[MACE-MPA-0 (machine-learned potential)] orthorhombic LiMnPO4 (space group Fdd2, no. 43) (remark: not the ground state): cell volume per atom = 11.2 Å³/atom; vs experimental value: LiMnPO4 (Pnma): volume 10.81 Å³/atom (diffraction)
[PET-OMat-S (machine-learned potential)] trigonal Zn5HgS6 (space group P3m1, no. 156): cell volume per atom = 21.2 Å³/atom
[GGA-PBEsol] Ge3Sn (space group C2/m): cell volume per atom = 25.7 Å³/atom
[GGA-PBE] cubic ordered Sn0.125Si0.875 (space group P-43m, no. 215): cell volume per atom = 22.1 Å³/atom
[r²SCAN+rVV10] monoclinic MnPS3 (space group C2/m, no. 12), uniaxial [010] strain of +1.5%: cell volume per atom = 20.5 Å³/atom
[PET-OMAD-S (machine-learned potential)] ScRuP (space group P-62m), -2% biaxial strain in the (0001) plane: cell volume per atom = 14.2 Å³/atom
[GGA-PBE] monoclinic CoNi3Si8 (space group C2/m, no. 12), (010)-plane biaxial strain: -0.75%: cell volume per atom = 13.1 Å³/atom
[r²SCAN] hexagonal InGaAlSb3 (space group P63mc, no. 186): cell volume per atom = 31.1 Å³/atom
[GGA-PBEsol] Mg5S3SeTe (space group R3m): cell volume per atom = 25.2 Å³/atom
[GGA-PBEsol] SC16 GaAs (space group Pa-3), at 2 GPa: cell volume per atom = 20.2 Å³/atom; vs experimental value: GaAs (F-43m) at ambient pressure: volume 22.59 Å³/atom (diffraction)
[CHGNet 0.3.0 (machine-learned potential)] trigonal Ru4Ir (space group P-3m1, no. 164), uniaxial [0001] strain of -1%: cell volume per atom = 14.0 Å³/atom
[PW91] tetragonal ordered Ba0.5Ca0.5HfO3 (space group I-42m, no. 121): cell volume per atom = 14.0 Å³/atom
[GGA-PBE] rhombohedral TiSnN2 (space group R-3m, no. 166), P = 7.5 GPa: cell volume per atom = 12.0 Å³/atom
[MACE-MPA-0 (machine-learned potential)] monoclinic Na2H8AsPO10 (space group Pm, no. 6), P = 6 GPa: cell volume per atom = 9.3 Å³/atom
[rev-vdW-DF2] monoclinic MoTi2NbN4 (space group P2/m, no. 10): cell volume per atom = 10.0 Å³/atom
[r²SCAN] ThPd2H2 (space group P6/mmm): cell volume per atom = 13.6 Å³/atom
[PBE+D3(BJ)] orthorhombic ZrTe5 (space group Cmcm, no. 63), uniaxial [100] strain of +3%: cell volume per atom = 32.7 Å³/atom
[MACE-MPA-0 (machine-learned potential)] trigonal ordered HgSe0.5Te0.5 (space group P3m1, no. 156): cell volume per atom = 34.1 Å³/atom
[PBE+U] tetragonal LaTiAl2O6 (space group I-42m, no. 121), P = 1.5 GPa: cell volume per atom = 10.3 Å³/atom
[PET-MAD-S 1.6 (machine-learned potential)] hexagonal NaBr (space group P63/mmc, no. 194), from an initial WZ structure: cell volume per atom = 32.2 Å³/atom; vs experimental value: NaBr (Fm-3m): volume 26.64 Å³/atom (diffraction)
[MACE-MPA-0 (machine-learned potential)] tetragonal CrMoO6 (space group P4mm, no. 99): cell volume per atom = 16.4 Å³/atom
[r²SCAN] orthorhombic ordered Sr0.25Ca0.75Si2 (space group C222, no. 21), uniaxial [010] strain of -1.2%: cell volume per atom = 21.1 Å³/atom
[GGA-PBEsol] orthorhombic HfSi (space group Cmmm, no. 65): cell volume per atom = 17.0 Å³/atom; vs experimental value: HfSi (Pnma): volume 16.97 Å³/atom (diffraction)
[vdW-DF] tetragonal InBi (space group P4/nmm, no. 129): cell volume per atom = 34.6 Å³/atom; vs experimental value: volume 29.88 Å³/atom (diffraction)
[MACE-MPA-0 (machine-learned potential)] PdNi3Ge2Si2 (space group Pm), +2% uniaxial strain along [001]: cell volume per atom = 13.6 Å³/atom
[PET-MAD-S 1.6 (machine-learned potential)] orthorhombic W2MoSi6 (space group C222, no. 21), (001)-plane biaxial strain: +2.4%: cell volume per atom = 13.7 Å³/atom
[PET-OMat-S (machine-learned potential)] hexagonal TiS (space group P63/mmc, no. 194): cell volume per atom = 14.8 Å³/atom; vs experimental value: volume 15.18 Å³/atom (diffraction)
[r²SCAN] wurtzite GaP: cell volume per atom = 20.3 Å³/atom; vs experimental value: GaP (F-43m): volume 20.24 Å³/atom (diffraction)
[PET-OMat-S+D3(BJ) (machine-learned potential)] trigonal Te (space group P3121, no. 152), (0001)-plane biaxial strain: -2.4%: cell volume per atom = 32.2 Å³/atom; vs experimental value: unstrained Te (P3121): volume 33.94 Å³/atom (diffraction)
[r²SCAN] orthorhombic YSc5N6 (space group Pmmm, no. 47), (001)-plane biaxial strain: -3%: cell volume per atom = 11.5 Å³/atom
[r²SCAN] trigonal LiNbO3: cell volume per atom = 10.6 Å³/atom; vs experimental value: volume 10.62 Å³/atom (293 K, diffraction)
[r²SCAN] triclinic Na5H7Se4O18 (space group P-1, no. 2), (010)-plane biaxial strain: +2.4%: cell volume per atom = 12.0 Å³/atom; vs experimental value: unstrained Na5H7Se4O18 (P-1): volume 11.94 Å³/atom (diffraction)